Computed values

Crystal & Symmetry & Functional & Result & measured \\
\hline
La6Ir3Ge & P21/m & DFT (r2SCAN) & product of resistivity and electron mean free path along the least favourable axis 57.8 ×10⁻¹⁶ Ω m² & - \\
TaW2 & I4/mmm & DFT (r2SCAN) & single-crystal elastic constant C11 480 GPa; single-crystal elastic constant C12 182 GPa; single-crystal elastic constant C13 186 GPa; single-crystal elastic constant C33 450 GPa; single-crystal elastic constant C44 120 GPa; single-crystal elastic constant C66 120 GPa & - \\
AgTaO(SeO3)2 & Cmcm & r²SCAN+rVV10 & single-crystal elastic constant C44 59.8 GPa; single-crystal elastic constant C55 46.0 GPa; single-crystal elastic constant C66 36.0 GPa & - \\
La2MnO2Se2 & P-4m2 & DFT (r2SCAN) & Mn quadrupolar coupling constant CQ (absolute value) 2.51 MHz; highest ν_NQR(Mn) 0.754 MHz; EFG Vzz (Se) 9.66 ×10²¹ V/m²; quadrupole asymmetry parameter for selenium 0.81 & - \\
C38H22Br2N2O6Zn & P-1 & r²SCAN+rVV10 & average partial charge on nitrogen by Bader partitioning -1.34 e; average partial charge on hydrogen by Bader partitioning 0.08 e; average partial charge on zinc by Bader partitioning 1.42 e; average partial charge on carbon by Bader partitioning 0.18 e; average partial charge on oxygen by Bader partitioning -1.21 e; average partial charge on bromine by Bader partitioning -0.09 e & - \\
LaIrPtP2 & P4/nmm & DFT (r2SCAN) & modulus of rigidity 67.4 GPa; elastic modulus (E) 178 GPa; Poisson's ratio 0.32; D_calc 11.1 g/cm3; bulk modulus −V(∂P/∂V) 168 GPa; universal elastic anisotropy (AU) 0.18 & - \\
SrZn3Ti4O12 & Im-3 & DFT (r2SCAN) & mean atomic volume 10 A^3/atom & - \\
RbLaBe2F8 & R-3 & r²SCAN+SOC & valence-band spin splitting Δv 0.00 meV; valence-band spin-splitting coefficient α 0.00 eV Å; spin-splitting energy ΔE (CB) 0.00 meV; conduction-band spin-splitting constant α 0.00 eV Å & - \\
HoRe2 & P63/mmc & DFT (r2SCAN) & product of resistivity and electron mean free path along the least favourable axis 14.7 ×10⁻¹⁶ Ω m² & - \\
Ba2Ir12Si7 & P-6 & DFT (r2SCAN) & average partial charge on barium by Bader partitioning 1.19 e; average partial charge on iridium by Bader partitioning -0.94 e; average partial charge on silicon by Bader partitioning 1.26 e & - \\
YSc2Au4In & R-3m & DFT (r2SCAN) & shortest Sc–Au distance 2.83 Å; shortest Au–In distance 2.89 Å; shortest Y–Au distance 2.98 Å & - \\
CsFeIO6 & P312 & DFT (r2SCAN) & shortest I–O distance 1.89 Å; shortest Fe–O distance 1.91 Å; shortest Cs–O distance 3.05 Å & - \\
KSbBr4 & C2/c & r²SCAN+rVV10 & calculated minimum vertical gap between the valence and conduction bands 3.15 eV; calculated band gap including spin-orbit coupling 2.87 eV & - \\
zircon-type ScPO4 & - & DFT (r2SCAN) & mean atomic volume 10 A^3/atom & volume = 10.43 Å³/atom (diffraction) \\
Ag3Zn2Al & Cmmm & DFT (r2SCAN) & mean atomic volume 16 A^3/atom & - \\
ScZr6Zn2 & C2/m & DFT (r2SCAN) & width of the hyperbolic frequency range 0.00 eV; average interband dielectric loss factor ε″ over the 800–2500 nm band 43 & - \\
LaIrPt & P-6m2 & DFT (r2SCAN) & Drude plasma energy ħΩ_p 1.52 eV; root-mean-square Fermi velocity 2.75 ×10⁵ m/s; bulk resistivity × electron mean free path 74.2 ×10⁻¹⁶ Ω m²; lowest free-carrier plasma energy 1.48 eV; highest plasma frequency ωp in any direction 1.61 eV; resistivity scaling figure of merit ρλ for the best axis 66.2 ×10⁻¹⁶ Ω m² & - \\
Zr5S4 & I4/m & DFT (r2SCAN) & single-crystal elastic constant C16 14.3 GPa & - \\
BiSnBS4 & P2_1 & r²SCAN shifted to the HSE06 gap+SOC & calculated optical absorption onset relative to Eg 0.18 eV; optical absorption edge at 10 μm⁻¹ (direct transitions only) 2.52 eV; linear absorption coefficient (direct transitions, 589 nm) 1.5 per μm; theoretical maximum power conversion efficiency of a 0.5 μm thick solar cell from direct absorption 20.4 % & - \\
La12In3Al & P4/mmm & DFT (r2SCAN) & EFG Vzz (Al) -0.30 ×10²¹ V/m²; quadrupole asymmetry parameter for aluminum 0.00; Al quadrupolar coupling constant CQ (absolute value) 1.05 MHz; highest ν_NQR(Al) 0.315 MHz & - \\
Zr12CuAl3 & P4/mmm & DFT (r2SCAN) & density of states at the Fermi energy 0.92 per eV per atom & - \\
LuMn6Sn6 & P6/mmm & DFT (r2SCAN) & EFG Vzz (Lu) 1.90 ×10²¹ V/m²; quadrupole asymmetry parameter for lutetium 0.94; Lu quadrupolar coupling constant CQ (absolute value) 160 MHz; highest ν_NQR(Lu) 31.0 MHz; EFG Vzz (Mn) -4.07 ×10²¹ V/m²; quadrupole asymmetry parameter for manganese 0.58 & - \\
CuCoF4 & I4/mcm & r²SCAN+U & electron band mass 5.40 m₀ & - \\
Rb8I4Br3Cl & R-3m & r²SCAN+rVV10 & ⟨V_Bader⟩(Rb) 30.1 Å^3; ⟨V_Bader⟩(I) 62.5 Å^3; ⟨V_Bader⟩(Br) 49.5 Å^3; ⟨V_Bader⟩(Cl) 43.2 Å^3 & - \\
Zr3PtN & Cmcm & DFT (r2SCAN) & width of the hyperbolic frequency range 0.00 eV; average interband dielectric loss factor ε″ over the 800–2500 nm band 34 & - \\
stannite Cu2HgGeS4 & - & DFT (r2SCAN) & electron density-of-states effective mass 0.091 m₀; conduction-band effective DOS at room temperature 6.9e+17 cm^-3; ΔE to next CB 1.95 eV; hole effective mass 0.84 m₀; hole DOS effective mass 1.5 m₀; effective density of states in the valence band at room temperature 4.4e+19 cm^-3 & - \\
LuAu4 & I4/m & DFT (r2SCAN) & product of resistivity and electron mean free path along the least favourable axis 16.9 ×10⁻¹⁶ Ω m² & - \\
Ba2SnBi4 & I4/mmm & r²SCAN+rVV10 & average partial charge on barium by Bader partitioning 1.20 e; average partial charge on tin by Bader partitioning -0.26 e; average partial charge on bismuth by Bader partitioning -0.53 e & - \\
Zr3Sn2Se8 & C2/m & r²SCAN+rVV10 & electron band mass 0.46 m₀ & - \\
ZrNiAg & P4/nmm & DFT (r2SCAN) & enthalpy of formation -0.2 eV per atom & - \\
TiNi14Cu & P4/mmm & r²SCAN+SOC & Ti orbital moment for magnetization along the c axis -0.005 Bohr magnetons; local orbital moment on Ti for spin quantisation along the a axis -0.008 Bohr magnetons & - \\
Sc2SbN & P4/nmm & DFT (r2SCAN) & EFG Vzz (Sb) 1.90 ×10²¹ V/m²; quadrupole asymmetry parameter for antimony 0.00; Sb quadrupolar coupling constant CQ (absolute value) 24.9 MHz; highest ν_NQR(Sb) 7.47 MHz; EFG Vzz (N) -1.00 ×10²¹ V/m²; quadrupole asymmetry parameter for nitrogen 0.00 & - \\